[PBE+D3] monoclinic GaTe, neutral Te vacancy (V_Te) (site 3 of 3), 36-atom simulation cell: computed widest gap near the Fermi level = 0.546 eV, computed gap between filled and empty levels = 0.546 eV; vs experiment: undoped GaTe (C2/m): band gap = 1.69 eV (298 K)
[r2SCAN meta-GGA] rhombohedral graphite (C), substitutional B atom (B_C), site fraction 1/32: computed widest gap near the Fermi level = 0.209 eV, computed gap between filled and empty levels = 0.000 eV; vs experiment: undoped C (diamond, Fd-3m): band gap = 5.4 eV (0 K)
[DFT-LDA] demicheleite-(Br) (BiSBr), neutral antisite Br on the S sublattice (Br_S), 24-atom simulation cell: computed widest gap near the Fermi level = 1.721 eV, computed gap between filled and empty levels = 0.000 eV; vs experiment: undoped BiSBr (SbSI type, Pnma): band gap = 1.88 eV
[optB88-vdW] NaLaOSe (space group No. 160), I at the Se position (I_Se), site fraction 1/13: computed widest gap near the Fermi level = 1.956 eV, computed gap between filled and empty levels = 0.000 eV
[PBE+D3(BJ)] W3MoS4Te4 (space group P3m1): computed widest gap near the Fermi level = 0.445 eV, computed gap between filled and empty levels = 0.445 eV
[LAK] InB5N6 (space group No. 8): computed widest gap near the Fermi level = 3.047 eV, computed gap between filled and empty levels = 3.047 eV
[HSE06 hybrid DFT] InAl2GaO6 (space group R3): computed widest gap near the Fermi level = 4.901 eV, computed gap between filled and empty levels = 4.901 eV
[r2SCAN meta-GGA] GaAl7As4Sb4 (space group Cm): computed widest gap near the Fermi level = 0.806 eV, computed gap between filled and empty levels = 0.806 eV
[DFT-LDA] SnSi5Ge6 (space group No. 25): computed widest gap near the Fermi level = 0.235 eV, computed gap between filled and empty levels = 0.235 eV
[HSE06@PBE] In2SeS (space group No. 156), neutral antisite S on the Se sublattice (S_Se) (site 2 of 2), 32-atom simulation cell: computed widest gap near the Fermi level = 1.165 eV, computed gap between filled and empty levels = 1.165 eV
[PBE+D3] potassium bismuth sulfide KBiS2 (space group No. 166): computed widest gap near the Fermi level = 1.455 eV, computed gap between filled and empty levels = 1.455 eV; vs experiment: band gap = 1.55 eV (powder, diffuse reflectance)
[PBE0] scandium zinc aluminum oxide ScZnAlO4 (space group No. 160): computed widest gap near the Fermi level = 5.944 eV, computed gap between filled and empty levels = 5.944 eV